DFT results

PBEsol predicts that BiCaO$_{3}$ (P2$_{1}$/c, no. 14) (remark: doubtful) has a hole effective mass (harmonic mean over directions) of 1.201 m_e. CHGNet 0.3.0 (machine-learned potential) gives a sheet of HfSSe (remark: without LO-TO splitting) an ω$_{max}$(Γ) of 271 cm-1. PBEsol predicts that IrTa$_{3}$Si$_{4}$ (Pm, no. 6) has an average of the 3 shortest interatomic distances from the Ir site of 2.449 Å. PBEsol predicts that Al$_{2}$GaIn$_{2}$N$_{5}$ (R3m, no. 160) (+2.4% biaxial strain in the (0001) plane) has an energy difference ΔE with respect to the unstrained lattice of 14.90 meV/atom and an average in-plane stress (σ$_{xx}$ + σ$_{yy}$)/2 (tensile > 0) of 7.734 GPa. PBEsol predicts that a sheet of InS has a conduction band minimum below the vacuum level of 4.48 eV. PBEsol gives InGa$_{2}$Sb$_{2}$As (P3m1, no. 156) (at 6 GPa) a lattice constant a of 4.190 Å, a lattice constant c of 10.25 Å, a calculated density of 6.102 g cm⁻³, a mean nearest-neighbour distance of 2.506 Å and an average of the 4 shortest interatomic distances from the Sb site of 2.587 Å. r2SCAN predicts that AgZn (P4/mmm) has a volume per atom of 15.5 Å^3/atom. When AgZn (Pm-3m) is measured, the volume is 15.72 Å³/atom (diffraction). rev-vdW-DF2 predicts that BN (P$\bar{6}$m2, no. 187) has a G$_{VRH}$ of 95.62 GPa, a VRH Young's modulus of 233.8 GPa, an elastic stiffness c11 of 885.2 GPa, an elastic stiffness c12 of 200.8 GPa and an elastic stiffness c13 of 0.40 GPa. Experiment gives BN (cubic, F-43m) a shear modulus of 409 GPa (isotropic average). Experiment gives BN (α, P63/mmc) a Young's modulus of 84.83 GPa (ceramic, 298 K, hot-pressed, parallel to pressing direction).